Simulation summary

With r²SCAN, we obtain for BaLa$_2$H$_7$ (space group I4/mmm, No. 139) a ρ$_{calc}$ of 4.71 g/cm³, an energy relative to the most stable decomposition products of 22 meV per atom, an atomisation energy per atom of 3.30 eV atom⁻¹ and a total DOS at the Fermi energy of 0.16 per eV per atom.
With r²SCAN, we obtain for FeAlTiO$_5$ (space group Cmc2$_1$, No. 36) an average volume per atom of 10.8 A^3/atom.
With r2SCAN+DMFT at 600 K with a fixed double counting, paramagnetic, we obtain for Fe$_4$Pt$_5$ (space group I4/mmm, No. 139) a paramagnetic DMFT band gap of 0.0 eV, a maximum instantaneous local moment along a single axis (DMFT) of 2.82 Bohr magnetons and a maximum single-axis long-lived local moment of the paramagnetic phase from DMFT of 2.57 Bohr magnetons.
Calculations on InGaAsP (space group R3m, No. 160) with r2SCAN+rVV10 yield a ΔE$_f$ of -0.35 eV atom⁻¹.
Calculations on μ-Nb$_6$Fe$_7$ with r²SCAN yield a modulus of elasticity in shear of 91 GPa and a Young's modulus of 233 GPa.
With r²SCAN, we obtain for MgSiO$_3$ (magnesium metasilicate) (space group Pbcn, No. 60) a ρ$_{calc}$ of 3.10 g/cm³, an energy relative to the most stable decomposition products of 6 meV per atom and an atomisation energy per atom of 6.04 eV atom⁻¹. Experiment gives it a density of 3.1 g/cm³ (protoenstatite, theoretical (X-ray) density).
Calculations on Ba$_2$P$_7$Br (space group P2$_1$/m, No. 11) with the RPA on formation and cohesion (on r2SCAN's orbitals) yield a cohesive energy in the random-phase approximation of 3.73 eV atom⁻¹ and a compound formation energy from RPA total energies of -0.92 eV atom⁻¹.
Calculations on La$_2$AlTe (space group Cmcm, No. 63) with r2SCAN+rVV10 yield a ρ$_{calc}$ of 5.60 g/cm³, an energy relative to the most stable decomposition products of 36 meV per atom, an atomisation energy per atom of 4.80 eV atom⁻¹ and a total DOS at the Fermi energy of 0.54 per eV per atom.
With r²SCAN, we obtain for Ba$_2$SiS$_4$ (barium thiosilicate) (space group Pnma, No. 62) a ρ$_{calc}$ of 3.85 g/cm³, an energy relative to the most stable decomposition products of 8 meV per atom and an atomisation energy per atom of 4.83 eV atom⁻¹. As measured, Ba2SiS4 (Pnma) has a density of 3.936 g/cm³ (orthorhombic, single crystal, X-ray density).
Calculations on CdAl$_4$As$_4$S (space group R3m, No. 160) with r2SCAN+rVV10 yield a modulus of elasticity in shear of 37 GPa and a Young's modulus of 96 GPa.
Calculations on trigonal Cr$_5$S$_6$ with r²SCAN yield a magnetization M of 0.31 μB per atom. As measured, it has a saturation moment per atom of 0.05 μB (ordered NiAs type, maximum value, in ferrimagnetic state above 158 K).
With GGA-PBEsol, we obtain for Hf$_2$Ti$_3$Ga$_4$ (space group Cmcm, No. 63) a ΔE$_f$ of -0.47 eV atom⁻¹.
Calculations on MgCN$_2$ (magnesium cyanamide) (space group R-3m, No. 166) with r²SCAN yield an average volume per atom of 10.9 A^3/atom.
With r²SCAN, we obtain for the Ag$_3$P$_{11}$ (001) surface (space group Cm, No. 8) a surface energy of 0.49 J/m².
Calculations on the (110) surface of CaHoV2O6 (space group Pc) with r²SCAN (remark: may be polar) yield a surface energy of 1.50 J/m².
With r²SCAN, we obtain for Mn$_2$RuAl$_3$ (space group Pmma, No. 51) a calculated bandgap of 0.00 eV.
With r²SCAN, we obtain for HIO3 (space group P212121) a magnetization M of 0.00 μB per atom.
With r²SCAN, we obtain for the MnPd$_5$ (001) surface (space group Cmmm, No. 65) a surface energy of 1.76 J/m².
Calculations on CsMgH$_3$ (space group R-3m, No. 166) with HSE yield a calculated bandgap of 3.67 eV.
Calculations on Cr$_4$Al$_3$ (space group I4/mmm, No. 139) with r²SCAN yield a ΔE$_f$ of -0.15 eV atom⁻¹.
With r2SCAN+rVV10, we obtain for RbNaPbO$_3$ (space group C2/c, No. 15) a ΔE$_f$ of -1.44 eV atom⁻¹.
Calculations on Li$_2$RuO$_3$ (lithium ruthenate) (space group C2/m, No. 12) with HSE yield an average volume per atom of 9.0 A^3/atom.
Calculations on HgAs$_2$ (space group P-3m1, No. 164) with r²SCAN yield a ρ$_{calc}$ of 6.82 g/cm³ and an atomisation energy per atom of 2.04 eV atom⁻¹.
Calculations on rock-salt zirconium monocarbide with r²SCAN yield an average volume per atom of 13.1 A^3/atom. In the lab, it shows a volume of 12.98 Å³/atom (298 K, diffraction).
Calculations on Mg6GeO8 (space group Fm-3m) with QSGW yield a calculated bandgap of 9.07 eV.
With r²SCAN, we obtain for V$_2$GeN (space group P6$_3$/mmc, No. 194) an average volume per atom of 11.9 A^3/atom.
Calculations on LiCd$_2$InTe$_4$ (space group I-42m, No. 121) with r²SCAN yield an ε$_∞$ (r2SCAN) of 6.91.
Calculations on Cs2CoF5 (space group Cmmm) with the RPA on the spins' coupling (on r2SCAN+U's orbitals) yield a FM stabilisation energy in the random-phase approximation (RPA) of -42 meV per magnetic atom and a RPA superexchange coupling across one anion of -20.9 meV.
With r2SCAN+rVV10, we obtain for CoNbTe$_2$ (space group P2$_1$/c, No. 14) a magnetization M of 0.00 μB per atom.
Calculations on FeIn(BO3)2 (space group R-3) (transition: Néel) with HSE06 fit to orders yield a paramagnetic Curie temperature θ$_p$ by energy-mapping analysis with HSE06 of -31 K.
Calculations on the Cd$_2$Sn$_2$As$_3$P (210) surface (space group C2, No. 5) with r2SCAN+rVV10 yield a surface energy of 0.75 J/m².
With r²SCAN, we obtain for Zr$_2$CdZn$_2$ (space group I4/mmm, No. 139) a ρ$_{calc}$ of 7.59 g/cm³, an energy relative to the most stable decomposition products of 95 meV per atom, an atomisation energy per atom of 3.28 eV atom⁻¹ and a total DOS at the Fermi energy of 0.64 per eV per atom.